| Crystal | Space group | Case | Functional | Remark | Result | lab value |
|---|---|---|---|---|---|---|
| LaPt3P | P4mm | - | PBEsol | - | density of states within about 0.2 eV of the Fermi energy 0.548 states/eV per atom; arithmetic mean of the Voigt and Reuss shear moduli 69.06 GPa; E_Hill 183.3 GPa; elastic stiffness constant C11 243.2 GPa; elastic stiffness constant C12 131.2 GPa; elastic stiffness constant C13 138.2 GPa | - |
| BiCuO4 | Cmmm | -1% biaxial strain parallel to (001) | HSE06 | - | volume per atom 11 Å3/atom | - |
| Ba2CuAuO4 | C2/m | - | CAM-B3LYP | - | lowest Γ-point phonon frequency excluding acoustic modes (imaginary reported as negative) 43.14 cm⁻¹ | - |
| Be3ZnSe4 | P-43m | - | MACE-MPA-0 (machine-learned potential) | - | E_f -0.8 eV/atom | - |
| NbRh2Sn | I4/mmm | - | HSE06 | - | volume per atom 16 Å3/atom | - |
| Sr4BaTe5 | I4/mmm | - | PBEsol | - | lowest Γ-point phonon frequency excluding acoustic modes (imaginary reported as negative) 28.01 cm⁻¹; mean high-frequency relative permittivity 6.232; lattice thermal conductivity (κxx + κyy + κzz)/3 at 300 K 6.053 W/m·K; lattice thermal conductivity κ⊥ (normal to c) at 300 K 7.046 W/m·K; orientation-averaged phonon thermal conductivity at 300 K for isotopically pure material 6.191 W/m·K; long-wavelength index of refraction (isotropic average) 2.496 | - |
| Ti5MoCo4 | P4/mmm | +1.5% biaxial strain in (110), no Poisson relaxation | LDA | - | calculated VBM–CBM gap 0.0 eV | - |
| MnPSe4 | P-1 | - | LDA | - | density of states within about 0.4 eV of the Fermi energy 0.341 states/eV per atom; degree of spin polarisation around EF -22.31 %; highest spin moment of any atom 2.708 Bohr magnetons | - |
| rhombohedral MoS2 | - | +1% axial strain in the [1-100] direction | r²SCAN+D3(BJ) | without LO-TO splitting | maximum zone-center phonon frequency (no LO-TO splitting) 469 cm⁻¹ | unstrained MoS2 (P63/mmc): highest zone-centre phonon = 470 cm⁻¹ (300 K, infrared reflectivity) |
| In3Ga3N4Sb2 | P3m1 | - | PET-MAD-S 1.6 (machine-learned potential) | - | E_f -0.1 eV/atom | - |
| Ba2Mg2SeS3 | Pmm2 | -1% uniaxial strain along [001] | TASK | - | calculated min. direct gap 3.676 eV | - |
| LaGaSi2 | P-3m1 | - | r²SCAN | without LO-TO splitting | maximum zone-center phonon frequency (no LO-TO splitting) 325 cm⁻¹ | - |